First-principles data

formula, space group, case, functional, remark, result, experiment
ScZnAlO4 (11-20), "R3m, rhombohedral", thickness t = 8.0 Å, r2SCAN meta-GGA, -, surface energy σ 1.3 J/m^2, -
platinum disulphide (PtS2), "P-3m1, trigonal", "nanosheet, N = 3 layers", PBE+D3(BJ), -, electron affinity χ 4.8 eV, -
layered hexagonal aluminium nitride (0001), -, thickness t = 10.4 Å, DFT-LDA, -, valence band maximum below the vacuum level 5.6 eV, "AlN (P63mc): ionisation energy = 9.5 eV (air-exposed epitaxial film, unchanged after sputter and anneal, synchrotron ARUPS)"
Ga3AlN4, "P3m1, trigonal", -, WC, -, calculated largest spacing between adjacent energy levels near the Fermi level 2.257 eV; calculated energy gap between occupied and unoccupied states 2.257 eV, "Ga3AlN4 (alloy, P63mc): band gap = 3.95 eV (film, 106 nm, 300 K, spectroscopic ellipsometry)"
Re3Ni, -, "(0001)-oriented slab, around 9 angstroms thick, outermost nickel swapped out for palladium", PW91, -, work function Φ 5.1 eV, -
rock-salt ScN, Fm-3m, "(001) surface, 4.5 Å film", DFT (PBE), -, valence band maximum below the vacuum level 3.0 eV, -
nickel (Ni), -, "(11-20)-oriented slab, ≈8-Å-thick layer", DFT-LDA, -, work function Φ 4.9 eV, -
HfSn3Si2Ge2O16, "Pmm2, orthorhombic", -, HSE06@PBE, -, calculated band gap Eg 3.6 eV, -
ScSbSe2Te, R3m, "sheet, 1 layer", DFT-LDA, -, E_form -0.8 eV/atom, -
GeSiO4, I41md, "(110) surface, 6.5 Å film", DFT (PBEsol), -, surface energy σ 1.1 J/m^2, -
MgV2O6, C2/m, "neutral V vacancy, 27-atom cell", HSE06 hybrid DFT, -, calculated largest spacing between adjacent energy levels near the Fermi level 2.695 eV; calculated energy gap between occupied and unoccupied states 0.614 eV; total magnetization of the cell 3 μ_B; highest spin magnetic moment among all atomic sites 0.846 μ_B, -
strontium monosulfide (SrS), -, "(001)-oriented slab, around 12 angstroms thick, outermost strontium swapped out for lead", DFT (PBEsol), -, calculated lowest direct band-gap energy E_dir 1.409 eV, -
MgAl2TiO6, P-3m1, "neutral Mg vacancy, 40-atom cell", r2SCAN meta-GGA, "doubtful: the moment doesn't fit the electron count, so bands are partly filled on this k-mesh", total magnetization of the cell 2.154 μ_B; highest spin magnetic moment among all atomic sites 0.312 μ_B, -
VWSi4 (010), "Cmmm, orthorhombic", thickness t = 11.7 Å, r²SCAN+rVV10, -, work function Φ 4.5 eV, -
Li6ZnCl8, Fm-3m, "neutral Cu interstitial, 30-atom cell, from the pure elements", MACE-MPA-0+D3(BJ) (machine-learned potential), -, formation energy 1.7 eV, -
Ga6SeS5, "Cm, monoclinic", "nanosheet, N = 2 layers", PBE+D3(BJ), -, calculated lowest direct band-gap energy E_dir 1.893 eV, -
diindium trisulfide (In2S3), "R-3m, rhombohedral", "nanosheet, 1L", PBE+D3(BJ), -, cleaving energy 0.3 J/m^2, -
NiAs-type chromium(II) telluride (11-20), -, thickness t = 6.1 Å, DFT-LDA, doubtful: it includes the strain energy of another functional's geometry, surface energy σ 0.9 J/m^2, -
Cs2FI, "P4/mbm, tetragonal", "I-site Se (SeI), substituted fraction x = 1/8", r2SCAN meta-GGA, -, substitution energy 2.2 eV, -
InGaO3, P63/mmc, "Cd substituting for Ga, 1 in 6", DFT (PBE), -, substitution energy 3.6 eV, -
CdSnS3, R3m, "sheet, 3 layers", DFT-LDA, doubtful, work function Φ 6.8 eV, -
PtCu6, C2/m, "(100) surface, 8.6 Å film", r2SCAN meta-GGA, -, work function Φ 4.6 eV, -
CdZnSn2O6, "R3, rhombohedral", "neutral Zn-site vacancy (VZn), 40-atom host supercell", DFT (PBEsol), -, average outward displacement of the defect's nearest neighbors 0.116 Å; largest host-atom relaxation distance 0.151 Å, -
Li5Al4, P-3m1, -, DFT (PBE), -, lattice parameter along the a axis 4.452 Å; unit-cell parameter c 8.405 Å; mass density 1.641 g cm⁻³; mean NN distance 2.726 Å; smallest interatomic separation 2.718 Å, -